Within r²SCAN, AgIn3As2Te2 in P-4m2 ([001]–[100] shear strain: +2.25%) is found to have an E_strain of 1.104 meV/atom and a shear stress σs of 0.521 GPa.

Within PBEsol, the Nb-Co-Ni compound NbCo6Ni5 in Cmmm is found to have a magnetic moment per atom of 0.82 μ_B/atom.

Within SevenNet-l3i5+D3(BJ) (machine-learned potential), Mg2TlSbN4 in Pmn21 is found to have a formation energy from the elements of -0.21 eV atom⁻¹.

C2H5O3Re in P21/c (at 4.5 GPa) was studied in rVV10, where its conduction-band effective mass equals 2.83 m_e.

Within PBEsol, the Ta-Mn-Ir compound TaMnIr2 in P4/mmm (uud state) is found to have a magnetic moment per atom of 0.15 μ_B/atom.

CrRuPd6 in P4/mmm was studied in PBEsol, where its density of states within about 0.2 eV of the Fermi energy equals 1.478 states/eV per atom, its degree of spin polarisation around EF equals 13.52 % and its largest atomic spin magnetic moment equals 3.047 μ_B.

Cu2SiSe3 in P21/c was studied in HSE06, where its formation energy from the elements equals -0.39 eV atom⁻¹.

Au2GaAsSe4 in I-4 was studied in LAK, where its 50th-percentile optical transition energy equals 2.518 eV.

Within r²SCAN, CuNiO2 (copper nickel oxide) in C2/m (120° spin spiral) is found to have a largest atomic spin magnetic moment of 1.554 μ_B and a relative energy E_rel (ferromagnetic start = 0) of 50.70 meV per Ni atom.

Rh2Pd2SbAs in P4mm was studied in HSE06, where its volume per atom equals 16.4 Å³/atom.

ZnGa2GeO6 in P-6m2 was studied in MACE-MPA-0 (machine-learned potential), where its volume per atom equals 11.4 Å³/atom.

Cu2GaAlS2Se2 in C2 was studied in HSE06 (remark: doubtful: it includes the strain energy of another functional's geometry), where its formation energy from the elements equals -0.78 eV atom⁻¹.

HfTaS3Se in Cm was studied in PET-MAD-S 1.6 (machine-learned potential) (remark: doubtful: it includes the strain energy of another functional's geometry), where its formation energy from the elements equals -1.41 eV atom⁻¹.

Within r²SCAN, the Ru-Ir-Co compound Ru4IrCo in P3m1 (uniaxial [11-20] strain of -2.4%, laterally clamped) is found to have a density of states within about 0.2 eV of the Fermi energy of 0.834 states/eV per atom, a degree of spin polarisation around EF of 0.94 % and a largest atomic spin magnetic moment of 1.787 μ_B.

Within HSE06+D3, C6H18N8O6S2 in P-1 is found to have a volume per atom of 9.1 Å³/atom. In the lab, C6H18N8O6S2 (P-1) shows a volume of 9.19 Å³/atom (100 K, diffraction).

Tl2SnF2Cl4 in C2/m (-2% isotropic strain within the (001) plane) was studied in r²SCAN+rVV10, where its conduction-band effective mass equals 0.76 m_e.